{"formula": "Pt2B", "sg": "P63/mmc", "xc": "revTPSS", "formation energy per atom [eV/atom]": -0.17}
{"formula": "zinc-blende ZnSe", "sg": "F-43m", "experimental value": "formation enthalpy = -163.18 kJ/mol, or -0.8456 eV/atom", "xc": "rVV10", "formation energy per atom [eV/atom]": -0.68}
{"formula": "In₂Li₂SiS₆", "sg": "Cc", "xc": "HSE", "formation energy per atom [eV/atom]": -0.98}
{"formula": "perovskite ScGdO₃", "xc": "BEEF-vdW", "formation energy per atom [eV/atom]": -3.55}
{"formula": "NaCl-type NdN", "experimental value": "formation enthalpy = -73 kcal/mol (NaCl type)", "xc": "vdW-DF2", "formation energy per atom [eV/atom]": -1.48}
{"formula": "AuHf₂", "sg": "I4/mmm", "xc": "PET-OMat (a learned potential that was trained on PBE), at its own relaxed structure and not DFT's", "formation energy per atom [eV/atom]": -0.45}
{"formula": "Pb₃BiP₃O₁₂", "sg": "Cc", "xc": "GGA-PBEsol", "formation energy per atom [eV/atom]": -1.96}
{"formula": "Hg7InS6Cl5", "sg": "P-1", "xc": "r2SCAN+rVV10, corrected for spin-orbit coupling", "formation energy per atom [eV/atom]": -0.62}
{"formula": "Cu₃PS₄", "sg": "Pmn2₁", "xc": "r2SCAN+D4", "formation energy per atom [eV/atom]": -0.38}
{"formula": "Hf₃Si₂", "sg": "P4/mbm", "xc": "PET-OMat (a learned potential that was trained on PBE), at its own relaxed structure and not DFT's", "formation energy per atom [eV/atom]": -0.80}
{"formula": "KF", "sg": "Fm3̄m", "experimental value": "formation enthalpy = -567 kJ/mol, or -2.94 eV/atom (298.15 K, National Bureau of Standards evaluated thermochemical data)", "xc": "r2SCANh", "formation energy per atom [eV/atom]": -2.94}
{"formula": "fluorite EuF₂", "experimental value": "formation enthalpy = -1188 kJ/mol, or -4.105 eV/atom (298 K, Knudsen effusion with gas dissociation energy)", "xc": "r2SCANh", "formation energy per atom [eV/atom]": -4.15}
{"formula": "D023 Al₃Hf", "experimental value": "formation enthalpy = -148 kJ/mol (give or take 0.021, at 300 K, by direct drop calorimetry)", "xc": "PET-OMat (a learned potential that was trained on PBE), at its own relaxed structure and not DFT's", "formation energy per atom [eV/atom]": -0.38}
{"formula": "α-Sn₂Pd", "experimental value": "formation enthalpy = -150 kJ/mol (at 300 K, by direct drop calorimetry)", "xc": "GGA-PBE", "formation energy per atom [eV/atom]": -0.38}
{"formula": "tetragonal Pt₂Si", "experimental value": "formation enthalpy = -213 kJ/mol (298 K)", "xc": "revPBE", "formation energy per atom [eV/atom]": -0.71}
{"formula": "CaC2-type LuC₂", "experimental value": "formation enthalpy = -117 kJ/mol (298 K)", "xc": "vdW-DF-cx", "formation energy per atom [eV/atom]": -0.25}
{"formula": "Cu2MnIn", "sg": "Fm-3m", "xc": "BLYP", "formation energy per atom [eV/atom]": 0.14}
{"formula": "AlNaGe", "sg": "P4/nmm", "xc": "RPBE", "formation energy per atom [eV/atom]": -0.19}
{"formula": "eta′-Sn₅Cu₆", "experimental value": "formation enthalpy = -77.4 kJ/mol (η', 298 K)", "xc": "RPBE", "formation energy per atom [eV/atom]": 0.01}
{"formula": "TaCaO₂N", "sg": "Pmc2₁", "xc": "r2SCAN+D3", "formation energy per atom [eV/atom]": -2.72}
{"formula": "eulytite (Bi₄Si₃O₁₂)", "xc": "DFT-LDA", "formation energy per atom [eV/atom]": -2.31}
{"formula": "pyrite CoS₂", "experimental value": "formation enthalpy = -140.2 kJ/mol (298 K)", "xc": "PBE+D3", "formation energy per atom [eV/atom]": -0.50}
{"formula": "rutile-type CrO₂", "experimental value": "formation enthalpy = -598 kJ/mol (298 K)", "xc": "r2SCAN+D4", "formation energy per atom [eV/atom]": -2.25}
{"formula": "tetragonal LaC2", "sg": "I4/mmm", "case": "on the r2SCAN structure", "experimental value": "formation enthalpy = -17 kcal/mol (298 K)", "xc": "RPA", "formation energy per atom [eV/atom]": -0.28}